Lu5Si3 (P63/mcm): calculated and measured properties

Volume. Experiment gives 22.35 Å³/atom (diffraction). Calculations give 22.64 Å³/atom with HSE06 hybrid DFT, 21.87 Å³/atom with MS2, 22.59 Å³/atom with PET-OMat (a learned potential that was trained on PBE), at its own relaxed structure and not DFT's, 21.6 Å³/atom with GGA-PBEsol, 22 Å³/atom with r2SCAN+rVV10, 22.24 Å³/atom with r2SCAN meta-GGA, 22.06 Å³/atom with rev-vdW-DF2, 21.55 Å³/atom with HSE06+D3, 21.7 Å³/atom with AM05, 20.91 Å³/atom with DFT-LDA, 21.88 Å³/atom with r2SCAN+D3, 22.45 Å³/atom with GGA-PBE, 22.59 Å³/atom with PBE0 and 23.34 Å³/atom with BLYP.